## CdZn3S4 [P3m1]
HSE06 results
calculated E_gap: 2.74 eV
experiment: Cd0.25Zn0.75S (alloy, P63mc): band gap 3.2 eV (film, optical absorption)

## Mg30ZnMnO32 [P4/mmm]
r²SCAN+U results
mean free path at which the normalized cumulative κph reaches 0.5 at 300 K in r²SCAN+U BTE calculations: 223.0 nm
Γ_4ph/Γ_total of heat-carrying phonons at 300 K (r2SCAN+U, BTE): 5.0 %

## TiS3 [P21/m, #11], (001)-oriented surface
r²SCAN+D4 results
specific surface energy: 0.15 J m⁻²

## Ag2MgGeSe4 [I-4]
HSE06 results
cell volume per atom: 26.1 A^3/atom

## V6RhCu [Pm-3, #200], (110)-oriented surface
r²SCAN results
specific surface energy: 3.13 J m⁻²

## Tl3BiTe [P21/m]
r²SCAN results
shear modulus G: 8 GPa
Young's modulus: 20 GPa

## Cu3GaTe4 [I-42m], (102) surface
r²SCAN+rVV10 results
work function: 5.26 eV

## Pb2Sb2S5 [Pnma]
HSE06+D3 results
formation enthalpy: -0.44 eV atom⁻¹

## La2Rh5Cu5 [Cmmm, #65]
r²SCAN results
total magnetic moment per atom: 0.00 μ_B/atom

## AgCd2AlS4 [I-4]
strained cells' stresses (r²SCAN) results
longitudinal elastic constant cl (input to AMSET): 90 GPa

## ordered Ba1.5Sr0.5CaWO6 [P1, #1], (101)-oriented surface
r²SCAN+rVV10 results
remark: perhaps lowered by a distortion
specific surface energy: 1.37 J m⁻²

## CdGaSbTe [R3m], temperature: 300, mass of: Cd, mass: 200.6
Boltzmann equation in r²SCAN+rVV10, with Cd's mass set to 200.6 results
off-diagonal share of the phonon thermal conductivity at 300 K from r2SCAN Boltzmann transport with one atomic species assigned a different mass: 0.81 %
four-phonon contribution to the total scattering rate of heat-carrying phonons at 300 K with one element's mass modified (BTE, r2SCAN): 19.6 %
Λ50 at 300 K (phonon BTE, r2SCAN, mass of one element changed): 53.0 nm
BTE-calculated LTC along the a axis at 300 K using r2SCAN with one element assigned a different mass: 6.42 W/(m·K)
κl,b (300 K, BTE, r2SCAN, mass substitution on one element): 6.42 W/(m·K)
phonon thermal conductivity in the c direction at 300 K from the BTE with r2SCAN force constants and one element assigned a different mass: 4.76 W/(m·K)